| compound | space group | case | measured | functional | volume per atom [Å^3/atom] |
|---|---|---|---|---|---|
| defect chalcopyrite CdAl2Se4 | I-4 | - | volume 25.20 Å³/atom (diffraction) | DFT-PBEsol | 25.3 |
| Al6Mn6Zr | Immm | - | - | DFT-PBE | 14.0 |
| MoSeTe | P-3m1 | +1% biaxial strain in the (0001) plane | - | PET-OMAD-S+D3(BJ) (machine-learned potential) | 21.0 |
| MnFe2Ni2 | I4mm | +2% uniaxial strain along [001] | - | MEAM (force field) | 11.7 |
| B2 NiSi | - | - | NiSi (Pnma): volume 12.15 Å³/atom (diffraction) | SCAN | 10.8 |
| scheelite GeO4Th | - | +1.5% biaxial strain in the (001) plane | unstrained GeO4Th (I41/amd): volume 14.24 Å³/atom (diffraction) | DFT-PBEsol | 12.8 |
| baddeleyite-type TiO2 | P21/c | - | volume 8.68 Å³/atom (diffraction) | DFT-PBEsol | 9.6 |
| AlMn3 | I4/mmm | -2% biaxial strain in the (001) plane | - | DFT-PBEsol | 11.8 |
| GeSb4Se8Sn | Cm | - | - | DFT-PBE | 29.2 |
| B4AsSb3 | P-4m2 | - | - | DFT-PBE | 17.3 |
| ordered Zr0.25Ti0.75O2 | C2/m | -2% biaxial strain in the (001) plane | - | PET-MAD-S 1.6 (machine-learned potential) | 10.8 |
| AlGa2InO6 | Cm | +1% biaxial strain in the (001) plane | - | DFT-PBEsol | 11.3 |
| Pt3SSe7Ti | P3m1 | -1.2% biaxial strain in the (11-20) plane | - | PBE+D3(BJ) | 19.8 |
| LaNaO12Sr2Ti4 | P-42m | -1.6% biaxial strain in the (001) plane | - | DFT-PBE | 11.8 |
| Ga4SSe2Te | P3m1 | - | - | PBE+D3(BJ) | 25.2 |
| EuMnCoAs2 | I-4m2 | -1.2% uniaxial strain along [110] | - | DFT-PBEsol | 16.2 |
| AlBiSb2Te5 | P3m1 | - | - | rev-vdW-DF2 | 31.4 |
| Mg3Zn2Cd3Te8 | Pm | - | - | PET-OMat-S (machine-learned potential) | 33.9 |
| AlLiY6 | P-6m2 | - | - | DFT-PBE | 28.4 |
| Re3Fe3Pt2 | Amm2 | -3% uniaxial strain along [001] | - | DFT-PBEsol | 13.0 |
| GeHfSi3Ti3 | Pm | - | - | DFT-PBEsol | 15.4 |
| ordered MoSe1.75Te0.25 | Cm | +2% uniaxial strain along [001] | - | PET-OMat-S+D3(BJ) (machine-learned potential) | 20.6 |
| CuAu-I ordered InGaAs2 | P-4m2 | - | - | DFT (LDA) | 24.7 |
| O6Pb2RuZr | Fm-3m | - | - | MACE-MPA-0 (machine-learned potential) | 13.8 |